Computed values

crystal; space group; system; method; calculated largest energy gap near the Fermi level [eV]; calculated energy of the lowest unoccupied state relative to the highest occupied state [eV]; experiment
Cu2GaAlTe4; I-42m; -; HSE06; 1.054; 1.054; Cu2GaAlTe4 (alloy, I-42d): band gap 1.42 eV (nanostructure)
Al2In4P5As; Cm; N at the P position (NP) (site 3 of 5), 1-in-15 replacement; HSE06; 1.524; 1.524; -
CuRb4Si2O7; P-1; S at the O position (SO) (site 3 of 4), 1-in-14 replacement; r2SCAN+D4; 1.519; 1.519; -
Lu2GeSiO7; Cm; -; EV93; 4.974; 4.974; -